Computed values

Compound & Symmetry & Case & Method & Result & measured \\
\hline
α-molybdenum ditelluride & - & - & rev-vdW-DF2 & lattice parameter a 3.535 Å; lattice parameter c 14.07 Å & a = 3.517 Å (2H) \\
Ge$_2$SSe$_3$ & C2 & substitutional Ga on the Ge site (Ga$_{\mathrm{Ge}}$) (next to 2 S and 2 Se), 1 in 12 & PBEsol & lattice parameter a 7.972 Å; b-axis length 9.655 Å; lattice parameter c 7.944 Å; mean distance between the dopant and its 4 nearest neighbours 2.364 Å; relative change in mean atomic volume -1.971 % & - \\
BiSbSe$_2$Te & C2/m & - & PBE+D3(BJ) & lattice parameter a 19.36 Å; b-axis length 4.167 Å; lattice parameter c 7.234 Å; density 7.068 g/cc; average distance from each atom to its closest neighbor 2.887 Å; interaxial angle β in the conventional cell 97.07 ° & - \\
CsRbGeF6 & F-43m & - & PBE & lattice parameter a 8.987 Å & - \\
MgCdO$_2$ & P3m1 & substitutional Sb on the Mg site (Sb$_{\mathrm{Mg}}$), 1 in 9 & PBE & lattice parameter a 3.481 Å; lattice parameter c 5.679 Å; mean distance between the dopant and its 4 nearest neighbours 2.154 Å; relative change in mean atomic volume 2.432 % & - \\
GaInN$_2$ & R3m & substitutional Cd on the In site (Cd$_{\mathrm{In}}$), 25% Cd & PBEsol & lattice parameter a 3.333 Å; lattice parameter c 16.73 Å; mean distance between the dopant and its 4 nearest neighbours 2.170 Å; relative change in mean atomic volume 0.049 % & - \\
Co$_4$ScYB$_4$ & P4/mmm & - & PBE & lattice parameter a 3.515 Å; lattice parameter c 8.949 Å & - \\
Al$_{15}$MgP$_{16}$ & I-43m & - & PBEsol & lattice parameter a 10.98 Å & - \\
bismutocolumbite (bismuth niobate) & - & substitutional Sb on the Bi site (Sb$_{\mathrm{Bi}}$), 1 in 8 & PBEsol & lattice parameter a 5.678 Å; b-axis length 11.69 Å; lattice parameter c 4.986 Å; mean distance between the dopant and its 4 nearest neighbours 2.112 Å; relative change in mean atomic volume -0.154 % & - \\
Y$_2$Mg & R32 & - & PBEsol & lattice parameter a 5.913 Å; lattice parameter c 16.76 Å & - \\
Cd$_5$Se$_2$Te$_3$ & Cm & - & PBE & lattice parameter a 7.882 Å; b-axis length 4.551 Å; lattice parameter c 18.73 Å & - \\
α-Sn & Fd-3m & - & PBE & lattice parameter a 6.656 Å & a = 6.489 Å (α, diamond, below 13 C) \\
SnTaSe$_4$ & P-3m1 & substitutional Zr on the Ta site (Zr$_{\mathrm{Ta}}$), 1 in 4 & PBE+D3(BJ) & lattice parameter a 3.675 Å; lattice parameter c 12.12 Å; mean distance between the dopant and its 6 nearest neighbours 2.700 Å; relative change in mean atomic volume 1.416 % & - \\
delafossite copper indium oxide & - & - & PBE & lattice parameter a 3.360 Å; lattice parameter c 17.52 Å & a = 3.292, c = 17.388 Å (diffraction) \\
Al$_3$Cu$_4$ & C2/m & - & PBEsol & lattice parameter a 8.481 Å; b-axis length 2.742 Å; lattice parameter c 7.768 Å; density 6.174 g/cc; average distance from each atom to its closest neighbor 2.534 Å; interaxial angle β in the conventional cell 93.58 ° & Al3Cu4 (ζ): density 5.6 g/cm³ \\
cadmium(II) oxide & Fm-3m & - & r²SCAN & lattice parameter a 4.706 Å; density 8.184 g/cc; average distance from each atom to its closest neighbor 2.353 Å; average distance d$_{avg}$ from Cd to the 6 nearest atoms 2.353 Å & a = 4.695 Å (cubic), density 8.15 g/cm³ (rock-salt) \\
In$_7$As$_4$Sb$_3$ & P1 & substitutional Ge on the Sb site (Ge$_{\mathrm{Sb}}$) (site 1 of 2), 1 in 6 & r²SCAN & lattice parameter a 6.272 Å; b-axis length 7.674 Å; lattice parameter c 9.913 Å; mean distance between the dopant and its 4 nearest neighbours 2.629 Å; relative change in mean atomic volume -1.728 % & - \\
CaMgF4 & Cmmm & Li substituting for Mg, 1 in 4 & PBE & lattice parameter a 6.857 Å; b-axis length 7.175 Å; lattice parameter c 3.448 Å; mean distance between the dopant and its 6 nearest neighbours 2.340 Å; relative change in mean atomic volume 2.426 % & - \\
Ba2TiSnO6 & Fm-3m & - & PBEsol & lattice parameter a 8.089 Å & - \\
LaAlH6 & R-3m & - & PBEsol & lattice parameter a 6.435 Å; lattice parameter c 6.248 Å; density 3.823 g/cc; average distance from each atom to its closest neighbor 1.817 Å; smallest interatomic separation 1.735 Å & a = 6.514, c = 6.327 Å (synchrotron powder XRD) \\
Mo2C & P-3m1 & - & PBE & lattice parameter a 3.058 Å; lattice parameter c 4.654 Å; density 8.982 g/cc; average distance from each atom to its closest neighbor 2.115 Å; smallest interatomic separation 2.115 Å & a = 3.002, c = 4.729 Å (Mo2C type, pseudohexagonal), density 9.06 g/cm³ (Mo2C type, hexagonal, x-ray) \\
simple cubic selenium & - & - & LDA & lattice parameter a 2.765 Å; density 6.201 g/cc; average distance from each atom to its closest neighbor 2.765 Å; average distance d$_{avg}$ from Se to the 6 nearest atoms 2.765 Å & Se (phase not stated): density 4.82 g/cm³ (given as specific gravity) \\
GeAlAsSe & P4/mmm & - & PBE & lattice parameter a 3.870 Å; lattice parameter c 5.424 Å & - \\
MgAl2 & Cmmm & - & PBE & lattice parameter a 4.190 Å; b-axis length 12.58 Å; lattice parameter c 4.166 Å; density 2.368 g/cc; average distance from each atom to its closest neighbor 2.924 Å; smallest interatomic separation 2.918 Å & - \\